Pt<sub>3</sub>Cu<sub>2</sub> (#83), neutral missing platinum atom (next to 6 Cu and 6 Pt), 30-atom host supercell, Pt-rich regime by r2SCAN+SOC (remark: doubtful: it includes the strain energy of another functional's geometry) -> formation energy 1.3 eV
Zr<sub>4</sub>Bi<sub>3</sub> (#220), neutral missing bismuth atom, 28-atom host supercell, Zr-rich regime by HSE06 (remark: doubtful: it includes the strain energy of another functional's geometry) -> formation energy 1.0 eV
Sc<sub>5</sub>Co<sub>4</sub>Cu (101) surface (#123), 12.0-Å-thick slab by r2SCAN+rVV10 -> work function 3.6 eV
LiAl<sub>2</sub>Pt<sub>3</sub>Pd<sub>6</sub> (#12) by r2SCAN -> mean distance from Li to its 12 nearest neighbours 2.748 Å, mean distance from Al to its 12 nearest neighbours 2.731 Å
Au5Cu2 (C2/c), (100) surface, 12.6 Å film by PET-OMAD-S (machine-learned potential) -> surface energy 1.3 J/m²
Zr<sub>3</sub>N (#167) by r2SCAN -> density of states within about 0.4 eV of the Fermi level 0.730 states/eV per atom
RbBr<sub>4</sub> (#1), substitutional iodine impurity at the bromine site (site 1 of 8), 1 out of 24 by r2SCAN+SOC -> substitution energy 0.2 eV
ordered Mg<sub>0.25</sub>Hg<sub>0.25</sub>Zn<sub>0.5</sub>Se (#121) by PBE0 -> calculated band gap 2.5 eV
In2Ga4Te3Se3 (Cm), sheet, 2 layers by r2SCAN+D3(BJ) (remark: doubtful) -> ionization energy 5.6 eV
MgCo<sub>3</sub>Al<sub>2</sub> (110) surface (#123), 6.1-Å-thick slab by PBEsol -> density of states within about 0.2 eV of the Fermi level 1.233 states/eV per atom, spin polarisation near the Fermi level -51.98 %, largest spin moment on one atom 0.657 μB
Cu2HgSnS2Te2 (Fmm2), Ga substituting for Hg, 1 in 4 by AM05 (remark: doubtful: it includes the strain energy of another functional's geometry) -> substitution energy -0.5 eV
V<sub>6</sub>AlGe (#200), substitutional lead impurity at the germanium site, 1 out of 4 by r2SCAN+rVV10 -> substitution energy 2.1 eV
Pd3ZnIn2 (P4/mmm), (110) surface, 11.2 Å film by WC -> work function 4.5 eV
Ti<sub>3</sub>TaWC<sub>5</sub> (#160), neutral antisite tantalum on the titanium sublattice (site 3 of 3), supercell size: 40 atoms, reference: pure elements by r2SCAN+SOC -> formation energy 0.8 eV
Cs2TcBr4I2 (I4/mmm), (100) surface, 3.9 Å film by HSE06 -> density of states within about 0.2 eV of the Fermi level 0.627 states/eV per atom
ScFeC2 (P4/nmm), (100) surface, 6.6 Å film by r2SCAN -> magnetic moment 0.6 μB per atom
ordered GaTe<sub>0.375</sub>Se<sub>0.625</sub> (#8), neutral copper in an interstitial position, supercell size: 32 atoms, reference: pure elements by r2SCAN+D3(BJ) -> formation energy 1.9 eV
La<sub>5</sub>Sb<sub>3</sub> (#193), substitutional gallium impurity at the antimony site, 1 out of 12 by PET-OMat-S (machine-learned potential) -> substitution energy 1.7 eV
Sr2CuGa (R3m), (11-20) surface, 8.7 Å film by HSE06 -> density of states within about 0.2 eV of the Fermi level 0.605 states/eV per atom
WPt<sub>2</sub>Ni<sub>2</sub> (#12), neutral missing tungsten atom, supercell size: 30 atoms, reference: pure elements by r2SCAN -> formation energy 3.1 eV
tetragonal YNbO<sub>4</sub> by HSE06 -> calculated band gap 5.6 eV; vs experimental value: YNbO4 (C2/c): band gap 4.4 eV (transmittance)
Nb<sub>4</sub>W<sub>3</sub>Mo<sub>2</sub> (10-10) surface (#164), 7.8-Å-thick slab by r2SCAN+SOC -> work function 4.0 eV
ordered Ba<sub>0.5</sub>Sr<sub>0.5</sub>, (001) slab, about 10 Å thick, with lanthanum in place of the outermost strontium by HSE06 -> calculated band gap 0.0 eV
LaPtGa<sub>2</sub>, (001) slab, slab thickness of about 9 Å, indexed in the ordered cell, Ga atoms nearest the surface replaced with In by r2SCAN -> work function 4.2 eV
Ba<sub>2</sub>Ti<sub>13</sub>O<sub>22</sub> (#64), substitutional sulfur impurity at the oxygen site (site 5 of 7), 1 out of 44 by SevenNet-l3i5 (machine-learned potential) -> substitution energy 4.1 eV
SrMgAl<sub>2</sub>Si<sub>2</sub> (#164) by PBEsol -> density of states within about 0.4 eV of the Fermi level 0.306 states/eV per atom, energy of mixing from SrMgSi4 and SrMgAl4 in the P6/mmm structure -94.72 meV/atom
MgIn<sub>6</sub>Sn<sub>2</sub> (0001) surface (#164), 9.9-Å-thick slab by mTASK (remark: doubtful) -> density of states within about 0.2 eV of the Fermi level 0.486 states/eV per atom
LiInSe<sub>2</sub> (11-20) surface (#166), 11.7-Å-thick slab by r2SCAN+rVV10 -> surface energy 0.6 J/m²
RuIr2Co9 (P-6m2), Fe substituting for Co (site 5 of 5), 11.1% Fe by PBEsol+DMFT -> largest lasting moment of a d shell in the paramagnet 0.796 μB, largest instantaneous moment of a d shell 2.002 μB
MoCo<sub>5</sub> (#189) by r2SCAN (remark: doubtful) -> density of states within about 0.4 eV of the Fermi level 1.017 states/eV per atom, spin polarisation near the Fermi level -35.28 %, largest spin moment on one atom 1.605 μB
CoNi<sub>3</sub>Cu<sub>2</sub>Al<sub>6</sub> (#38), neutral missing nickel atom (site 3 of 3), calculated in a cell of 24 atoms by LDA -> density of states within about 0.4 eV of the Fermi level 0.408 states/eV per atom
ZrOsAs (10-10) surface (#189), 22.7-Å-thick slab by rev-vdW-DF2 -> work function 3.9 eV